Computed values

DFT-PBEsol predicts that InScZnO4 (space group R3m) (+1.6% biaxial strain in the (11-20) plane) has a calculated bandgap energy of 1.65 eV. DFT (LDA) gives RuPbS₄ (space group Cmmm) (at 2.5 GPa) a calculated bandgap energy of 0.00 eV. HSE06@PBE predicts that BaPbZr2O6 (space group Cm) (-1.5% biaxial strain in the (100) plane) has a calculated bandgap energy of 5.26 eV. HSE06@PBE predicts that Y2NF2Br (space group P-6m2) (at 1.5 GPa) has a calculated bandgap energy of 4.06 eV. HSE06@PBE gives a two-dimensional crystal of Bi₄Te₃Se₃ (+1.5% biaxial strain in its plane) a calculated bandgap energy of 1.19 eV. DFT-HSE06 gives TiGe3O8 (space group Immm) a calculated bandgap energy of 3.44 eV. PW91 gives AgIn (space group P4/mmm) (+3.6% biaxial strain in the (001) plane) a calculated bandgap energy of 0.00 eV. GW (G0W0@PBEsol) gives InGaO₃ (space group R3m) a calculated bandgap energy of 2.82 eV. As measured, InGaO3 (β-Ga2O3 type, C2/m) has a band gap of 3.3 eV (approximate). rSCAN gives WPdGe (space group P-62m) a calculated bandgap energy of 0.00 eV. HSE06@PBE gives NaAsSe₂ (space group R-3m) a calculated bandgap energy of 1.30 eV. As measured, NaAsSe2 (gamma, monoclinic Pc) has a band gap of 1.87 eV (powder, 300 K, diffuse reflectance). RPBE predicts that Ir2CoNiSi4 (space group Pm) (+5.4% shear strain between [001] and [010]) has a calculated bandgap energy of 0.00 eV. DFT-PBEsol predicts that Re₂PtGa (space group Pmmm) has a calculated bandgap energy of 0.00 eV. DFT-PBEsol gives Cs₂Sn₂Cl₃Br₃ (space group P4mm) a calculated bandgap energy of 0.66 eV. Measurements on CsSnCl1.5Br1.5 (alloy, Pm-3m) find a band gap of 2.26 eV (diffuse reflectance). WC predicts that ilmenite magnesium titanate has a calculated bandgap energy of 3.61 eV. When it is measured, the band gap is 3.7 eV (298 K). DFT-r2SCAN gives Ru₂GeSi (space group Pmc2₁) a calculated bandgap energy of 0.00 eV. As measured, RuSi0.5Ge0.5 (alloy, P213) has a band gap of 0.2 eV (electrical transport). DFT-PBE predicts that HfTiO4 (space group Pc) (+0.5% biaxial strain in the (001) plane) has a calculated bandgap energy of 2.80 eV. In experiments on HfTiO4 (orthorhombic, Pbcn), the optical gap is 3.42 eV (film, as deposited, indirect allowed transition, XPS Hf:Ti 0.48:0.52, optical absorption). PBEsol0 predicts that germanium has a calculated bandgap energy of 0.72 eV. DFT (LDA) predicts that Ti₄Si₃Ge (space group P2/m) (+1.5% uniaxial strain along [100]) has a calculated bandgap energy of 0.00 eV. DFT (LDA) gives Ni₂CuIn (space group Amm2) a calculated bandgap energy of 0.00 eV. HSE06@PBE predicts that Sn₂SSe₃ (space group P3m1) (+2% biaxial strain in the (0001) plane, other dimensions held) has a calculated bandgap energy of 1.11 eV. DFT-PBE predicts that La7Ni3 (space group P63mc) has a calculated bandgap energy of 0.00 eV. Experimentally, it has a band gap of 0 eV (hexagonal, a metal, no gap). HSE06@PBE gives Rb2PdTe2 (space group Immm) (-1.5% biaxial strain in the (001) plane) a calculated bandgap energy of 0.91 eV. SCAN gives FeCo₂B (space group Pnma) a calculated bandgap energy of 0.00 eV. vdW-DF-cx predicts that C15 NaPt₂ has a calculated bandgap energy of 0.00 eV. DFT-HSE06 predicts that brookite TiO2 (space group Pbca) (-2% uniaxial strain along [001]) has a calculated bandgap energy of 3.77 eV. As measured, unstrained TiO2 (brookite, Pbca) has a band gap of 3.0 eV. DFT-PBEsol predicts that TaAs2 (space group C2/m) (-0.8% biaxial strain in the (010) plane) has a calculated bandgap energy of 0.00 eV. GW (G0W0@PBE) gives beta-magnesium arsenide (space group P-3m1) (-1% biaxial strain in the (10-10) plane) a calculated bandgap energy of 1.27 eV. Experiment gives unstrained Mg3As2 (cubic, Ia-3) a band gap of 2.6 eV. DFT-HSE06 predicts that a two-dimensional crystal of HgZnI₄ has a calculated bandgap energy of 2.95 eV. GW (G0W0@PBE) predicts that MgHgS2 (space group P-4m2) (-2.4% biaxial strain in the (001) plane) has a calculated bandgap energy of 1.97 eV. DFT-PBE gives titanium diboride (space group P6/mmm) (on the lattice of HfB2) a calculated bandgap energy of 0.00 eV. Experiment gives unstrained TiB2 (P6/mmm) a band gap of 0 eV (a metal, no gap). LDA+SOC gives LiGe (space group Immm) a calculated bandgap energy of 0.00 eV. DFT-PBEsol gives TaNbW2 (space group F-43m) (at 12 GPa) a calculated bandgap energy of 0.00 eV.